First-principles data

[r2SCAN] Ni16N3 (space group R-3m): total magnetic moment per atom = 0.35 Bohr magnetons per atom
[PBE] ThBeSi (space group P6_3/mmc): total magnetic moment per atom = 0.00 Bohr magnetons per atom
[PBE] MoO2 (space group R3m): ρ = 5.16 g/cc, decomposition energy ΔEd (compound minus competing phases) = 25 meV per atom, E_coh per atom = 6.08 eV per atom; vs lab value: MoO2 (P21/c): density 6.47 g/cm³ (298 K), cohesive energy 6.03 eV per atom (heats of formation)
[r2SCAN+rVV10] BaMn2As2 (space group P-3m1): largest local moment = 4.07 μB, Js = 0.00 T, energy gain of the FM state over the most stable alternative spin configuration = -278 meV per magnetic atom; vs lab value: BaMn2As2 (tetragonal ThCr2Si2-type, I4/mmm): ordered moment 3.88 μB (for Mn, 10 K, neutron powder diffraction)
[HSE06] CsAlTiO4 (space group F-43m): calculated minimum direct band gap = 6.04 eV
[r2SCAN] Hf5Mn6Fe4 (space group I4_1/a): E_f = -0.16 eV per atom
[r2SCAN] Co5Mo7N12 (space group R-3): ρ = 8.14 g/cc, E_coh per atom = 5.39 eV per atom, density of states at the Fermi level = 0.084 per eV per atom
[r2SCAN+rVV10] Ba2H2Te (space group I4/mmm): V/N = 26.4 Å^3/atom
[r2SCAN] V2InN (space group P6_3/mmc): ρ = 7.03 g/cc, decomposition energy ΔEd (compound minus competing phases) = 88 meV per atom, E_coh per atom = 4.86 eV per atom, density of states at the Fermi level = 0.25 per eV per atom
[r2SCAN+rVV10] RbCr2OSe2 (space group P4/mmm): ρ = 5.03 g/cc, decomposition energy ΔEd (compound minus competing phases) = 21 meV per atom, E_coh per atom = 4.17 eV per atom, density of states at the Fermi level = 0.31 per eV per atom
[r2SCAN+U] BeCr2O7 (space group I-4): E_f = -1.78 eV per atom
[r2SCAN] HoRu2Ge2 (space group I4/mmm): E_f = -0.70 eV per atom
[r2SCAN+U+rVV10] Cs2FeCl6 (space group Fm-3m): total magnetic moment per atom = 0.44 Bohr magnetons per atom
[r2SCAN] RuReO6 (space group R-3): ρ = 6.41 g/cc, E_coh per atom = 5.18 eV per atom, density of states at the Fermi level = 0.14 per eV per atom
[r2SCAN] LiThFeH5 (space group C222_1): calculated bandgap = 0.35 eV
[r2SCAN] Cu2SiP2 (space group I-42d): V/N = 15.7 Å^3/atom
[vdW-DF-cx] LiSnN (space group P6_3mc): E_f = -0.28 eV per atom
[r2SCAN] LaNiAl2 (space group Cmcm): total magnetic moment per atom = 0.00 Bohr magnetons per atom
[PBEsol+DMFT at 600 K with U = 5.7 eV, paramagnetic] SrMnCl4 (space group I4_1/a), u: 5.7, double counting: following, kelvin: 600: paramagnetic DMFT band gap = 5.6 eV, largest screened local moment along one axis from paramagnetic DMFT = 4.9 μB, largest equal-time local moment along one axis in DMFT = 4.87 μB
[r2SCAN linear response, Monte Carlo] SrRu2O6 (space group P-31m): AFM transition temperature T_N from linear-response Jij = 353 K; vs lab value: Néel temperature 565 K (by neutron diffraction and magnetisation, on a powder)
[r2SCAN] EuGa2H8 (space group I4/m): total magnetic moment per atom = 0.64 Bohr magnetons per atom
[r2SCAN] LiAlF4 (space group P2/c): bulk elastic modulus = 68 GPa
[a test of r2SCAN's magnetic order (no splitting calculated)] marcasite-type NiSe2 (space group Pnnm): HSE06 mean altermagnetic band splitting = 0.000 eV
[PBE] UPdP (space group P6_3/mmc): total magnetic moment per atom = 1.00 Bohr magnetons per atom
[r2SCAN] K2NaFeO2 (space group Ama2): largest local moment = 2.51 μB, Js = 0.00 T, energy gain of the FM state over the most stable alternative spin configuration = -9 meV per magnetic atom
[HSE06] AgHgI3 (space group Cc): calculated minimum direct band gap = 2.22 eV
[r2SCAN] Sr2Mn3NiAs4 (space group C2/m): largest local moment = 3.93 μB, Js = 0.00 T, abs((N_↑ − N_↓)/(N_↑ + N_↓)) at EF = 0.0 %, energy gain of the FM state over the most stable alternative spin configuration = -163 meV per magnetic atom
[rev-vdW-DF2] LiBa4N3 (space group R3m): ρ = 5.14 g/cc, decomposition energy ΔEd (compound minus competing phases) = 91 meV per atom, density of states at the Fermi level = 0.50 per eV per atom
[r2SCAN+rVV10] ZnHfO2F2 (space group P2/c): E_f = -3.18 eV per atom
[r2SCAN+rVV10] HgPt2I6 (space group C2/c): V/N = 36.9 Å^3/atom
[r2SCAN+rVV10] K2C7N10 (space group P1): shear modulus of elasticity = 26 GPa, elastic modulus (E) = 65 GPa
[r2SCAN with independent particles and HSE06's gap, where absorption reaches 1 per μm] LuYO3 (space group Cm), gap: HSE06, wavelength: 589, thickness: 500 (remark: by direct transitions alone, 0.32 eV above the indirect gap): absorption onset (α = 1 μm⁻¹) = 5.82 eV